| formula | space group | system | lab value | method | result |
|---|---|---|---|---|---|
| tetragonal ScBN2 | P4/mmm, no. 123 | - | - | PBE | ρ 3.717 g/cm^3; average nearest-neighbor distance 2.105 Å; lattice constant a 2.977 Å; c 4.223 Å; average distance from the B site to its 6 nearest neighbors 2.107 Å |
| L12 Ni3Ge | - | - | a = 3.572 Å | PBEsol | ρ 9.446 g/cm^3; average nearest-neighbor distance 2.491 Å; lattice constant a 3.523 Å; average distance from the Ge site to its 12 nearest neighbors 2.491 Å |
| tetragonal MgSnS2 | P4/mmm, no. 123 | - | - | PBEsol | ρ 4.116 g/cm^3; average nearest-neighbor distance 2.750 Å; lattice constant a 3.898 Å; c 5.500 Å; average distance from the Sn site to its 6 nearest neighbors 2.754 Å |
| EuCaHfTiO6 | F-43m | - | - | PBE | ρ 6.619 g/cm^3; average nearest-neighbor distance 2.144 Å; lattice constant a 8.022 Å; average distance from the Ca site to its 12 nearest neighbors 2.837 Å |
| hexagonal ZrMoS4 | P-6m2, no. 187 | - | - | r2SCAN+rVV10 | ρ 4.320 g/cm^3; average nearest-neighbor distance 2.492 Å; lattice constant a 3.366 Å; c 12.36 Å; average distance from the S site to its 3 nearest neighbors 2.492 Å |
| HfZr3Se8 | Pmmm | - | - | PBE | ρ 6.358 g/cm^3; average nearest-neighbor distance 2.789 Å; lattice constant a 4.935 Å; unit-cell parameter b 6.649 Å; c 8.628 Å; average distance from the Se site to its 4 nearest neighbors 2.854 Å |
| tetragonal ordered Ba0.5Ca0.5SnO3 | P4/mmm, no. 123 | - | - | PBEsol | ρ 6.253 g/cm^3; average nearest-neighbor distance 2.194 Å; lattice constant a 4.080 Å; c 8.150 Å; average distance from the Sn site to its 6 nearest neighbors 2.040 Å |
| trigonal In3PAs2 | P3m1, no. 156 | P3m1 site ordering, fraction of unlike pairs = 33% | - | PBEsol | ρ 5.338 g/cm^3; average nearest-neighbor distance 2.590 Å; lattice constant a 4.244 Å; c 20.95 Å |
| orthorhombic ordered Cd0.5Mg0.5S0.5Se0.5 | Pmm2, no. 25 | - | - | r2SCAN | ρ 4.007 g/cm^3; average nearest-neighbor distance 2.512 Å; lattice constant a 4.173 Å; unit-cell parameter b 4.194 Å; c 5.866 Å; average distance from the Cd site to its 4 nearest neighbors 2.601 Å |
| rhombohedral LuYAl2O6 | R32, no. 155 | - | - | PBEsol | ρ 6.948 g/cm^3; average nearest-neighbor distance 1.944 Å; lattice constant a 5.231 Å; c 12.52 Å; average distance from the Lu site to its 3 nearest neighbors 2.165 Å |
| hexagonal ordered W0.5Mo0.5S2 | P-6m2, no. 187 | - | - | PBE+D3(BJ) | ρ 6.517 g/cm^3; average nearest-neighbor distance 2.403 Å; lattice constant a 3.151 Å; c 12.09 Å; average distance from the Mo site to its 6 nearest neighbors 2.400 Å |
| HfVO4 | I-4m2 | - | - | PBE | ρ 6.455 g/cm^3; average nearest-neighbor distance 1.967 Å; lattice constant a 3.869 Å; c 10.09 Å; average distance from the V site to its 6 nearest neighbors 1.960 Å |
| TiF3 | Pm-3m | - | TiF3 (hexagonal, R-3c): density = 2.98 g/cm³ (298 K) | PBE | ρ 2.827 g/cm^3; average nearest-neighbor distance 1.975 Å; lattice constant a 3.949 Å; average distance from the Ti site to its 6 nearest neighbors 1.975 Å |
| hexagonal NaMo3O9 | P6/mmm, no. 191 | - | - | PBE | ρ 4.134 g/cm^3; average nearest-neighbor distance 1.979 Å; lattice constant a 7.425 Å; c 3.827 Å; average distance from the Mo site to its 6 nearest neighbors 1.920 Å |
| monoclinic SnMoCl4 | P2/m, no. 10 | - | - | rev-vdW-DF2 | ρ 4.166 g/cm^3; average nearest-neighbor distance 2.515 Å; lattice constant a 5.747 Å; unit-cell parameter b 3.286 Å; c 7.774 Å; β (conventional cell) 104.6 degrees |
| hexagonal InAlS3 | P6_3/mmc, no. 194 | - | - | LDA | ρ 3.950 g/cm^3; average nearest-neighbor distance 2.399 Å; lattice constant a 3.909 Å; c 15.12 Å; mean first-shell distance at the S site 2.492 Å |